Calculated properties

SrCaSTe [R3m], +1% uniaxial strain along [0001] | HSE06@PBE | calculated direct gap Eg,dir: 3.175 eV
Ba2TiSiO6 [Fm-3m] | HSE06 | calculated direct gap Eg,dir: 3.750 eV
Ge3Si3N8 [P-6], +2.4% biaxial strain in the (11-20) plane | PBE+D3 | calculated direct gap Eg,dir: 2.671 eV
Bi3SbSe2Te4, two-dimensional structure | PBE0@PBE | calculated direct gap Eg,dir: 2.272 eV
NBT [R3] | HSE06 | calculated direct gap Eg,dir: 4.153 eV [observed: NaBiTi2O6 (alloy, R3c): band gap = 3.26 eV (diffuse reflectance)]
Ge3C2S2 [P3] | LAK (remark: doubtful: the gap is so narrow that the bands may be crossed or inverted) | calculated direct gap Eg,dir: 0.427 eV
CrTeO6 [P4mm], at 5 GPa | PBEsol (remark: doubtful: the gap is so narrow that the bands may be crossed or inverted) | calculated direct gap Eg,dir: 0.134 eV
tungsten molybdenum sulfide (WMoS4), two-dimensional structure, +6% uniaxial strain in its plane, at right angles to a shortest lattice vector | HSE06@PBE | calculated direct gap Eg,dir: 2.032 eV